{"formula": "Sr2CaZr3O9(110)", "sg": "P4/mmm, #123", "case": "atoms: as cut, against: water", "xc": "band alignment (HSE06, as a correction to r2SCAN+rVV10)", "band-edge margin for hydrogen production at pH 7 with the HSE06 hybrid functional [eV]": -0.35, "band-edge overpotential for oxygen evolution χ(O₂) at pH 7 (HSE06) [eV]": 4.00, "HSE06 minimum band-edge margin for overall water splitting at neutral pH [eV]": -0.35}
{"formula": "La3Ni3Si7(115)", "sg": "Amm2, #38", "xc": "RPBE", "ΔE_N (RPBE) [eV]": -0.75}
{"formula": "ordered Mg0.5Cd0.5O(10-14)", "sg": "R-3m, #166", "xc": "HSE06, as a correction to r2SCAN+rVV10", "ionization energy I from DFT-HSE06 [eV]": 5.71, "depth of the HSE06 conduction band edge below the vacuum level at the most stable surface [eV]": 2.73}
{"formula": "ThNi3B(011)", "sg": "Imma, #74", "case": "no spin", "xc": "r2SCAN+rVV10", "WF [eV]": 3.38}
{"formula": "MgZn2In(111)", "sg": "P4/mmm, #123", "xc": "r2SCAN+rVV10", "surface energy σ [J m-2]": 0.72}
{"formula": "AuCu3-type UGe3", "xc": "r2SCAN meta-GGA", "average formation energy E_f for a vacancy set [eV]": 0.79}
{"formula": "Pr2O2S", "sg": "P-3m1", "xc": "r2SCAN meta-GGA", "K0 [GPa]": 112}
{"formula": "AgAlTeSe", "sg": "Cc, #9", "xc": "r2SCAN+rVV10", "modulus of rigidity (G) [GPa]": 17, "Young's modulus (Y) [GPa]": 46}
{"formula": "Ta2Nb2Ru", "sg": "R-3m", "xc": "r2SCAN meta-GGA", "E_f [eV per atom]": -0.26}
{"formula": "Ni15Si24Bi", "sg": "P3m1, #156", "xc": "r2SCAN meta-GGA", "E_f [eV per atom]": -0.27}
{"formula": "Bi", "sg": "C2/m", "xc": "r2SCAN+rVV10", "average volume per atom [A^3/atom]": 33.2, "observed": "Bi (R-3m): volume 35.39 Å³/atom (diffraction)"}
{"formula": "CuSbAs2", "sg": "I-42d", "case": "(112) surface", "xc": "RPBE", "remark": "relaxed again to a volume 12% larger than its try's", "ΔE_O (RPBE) [eV]": 0.99, "*CO adsorption energy ΔE from RPBE [eV]": -0.46, "ΔE_O* − ΔE_CO* from RPBE [eV]": 1.45}
{"formula": "Sm3Ru", "sg": "Pnma", "xc": "r2SCAN meta-GGA", "K0 [GPa]": 54}
{"formula": "Sc8As4Se3(010)", "sg": "C2/m, #12", "xc": "r2SCAN+rVV10", "surface energy σ [J m-2]": 0.83}
{"formula": "TmPt3Si2", "sg": "Imma, #74", "xc": "r2SCAN meta-GGA", "density [g cm⁻³]": 13.54, "decomposition energy (negative if stable) [meV per atom]": 187, "DOS at the Fermi level [per eV per atom]": 0.43}
{"formula": "L12 Mn3Sb", "sg": "Pm-3m", "xc": "r2SCAN meta-GGA", "site magnetic moment (max.) [μB]": 4.01, "magnetic polarization J [T]": 0.57, "absolute value of the spin polarization at EF [%]": 49, "energetic preference for ferromagnetism over the lowest-lying alternative ordering [meV per magnetic atom]": -119}